Simulation summary

[rev-vdW-DF2] 2H graphite (C), (0001)-plane biaxial strain: +1.5%: computed energy gap = 0.00 eV [measured: unstrained C (graphite, P63/mmc): band gap = 0.0 eV (0 K)]
[WC] galena (PbS) (space group Fm-3m): computed energy gap = 0.33 eV [measured: band gap = 0.42 eV (NaCl type, 300 K, direct)]
[r2SCAN] B2 TiRu (space group Pm3̄m, cubic), 3 GPa: computed energy gap = 0.00 eV [measured: TiRu (B2, Pm-3m) at ambient pressure: band gap = 0 eV (a metal, no gap)]
[PBE] LuAl₃ (space group Pm3̄m, cubic), at the lattice parameters of ScAl₃: computed energy gap = 0.00 eV [measured: unstrained LuAl3 (Pm-3m): band gap = 0 eV (a metal, no gap)]
[LAK] ordered Si₀.₅Ge₀.₅ (space group Pmma, orthorhombic), (001)-plane biaxial strain: -0.5%: computed energy gap = 0.87 eV [measured: Si0.5Ge0.5 (alloy, amorphous): optical gap = 1.45 eV (film, hydrogenated a-Si,Ge:H, about 50 at.% Ge, glow discharge, Tauc plot)]
[HSE06@PBE] AgAlO₂ (space group P6₃/mmc, hexagonal), 4 GPa: computed energy gap = 2.93 eV [measured: AgAlO2 (Pna21) at ambient pressure: band gap = 2.95 eV (powder)]
[r2SCAN] delta′-NbN, (0001)-plane biaxial strain: -1.2%: computed energy gap = 0.00 eV [measured: unstrained NbN (Fm-3m): band gap = 0 eV (a metal, no gap)]
[HSE06@PBE] Na₂HgO₂ (space group I4/mmm, tetragonal): computed energy gap = 3.14 eV
[GW (G0W0@PBE)] cubic BAs (space group F4̄3m, cubic), +3% biaxial strain parallel to (001), zero out-of-plane strain: computed energy gap = 1.40 eV [measured: unstrained BAs (cubic, F-43m): band gap = 1.81 eV]
[HSE06@PBE] MgRh₂O₄ (space group Fd3̄m, cubic), at the lattice parameters of MgAl₂O₄: computed energy gap = 3.23 eV
[LDA] SrTl (space group Pm3̄m, cubic): computed energy gap = 0.00 eV
[HSE06@PBE] rutile MgF2 (space group P42/mnm), at 6 GPa: computed energy gap = 9.67 eV [measured: MgF2 (P42/mnm) at ambient pressure: band gap = 12.0 eV]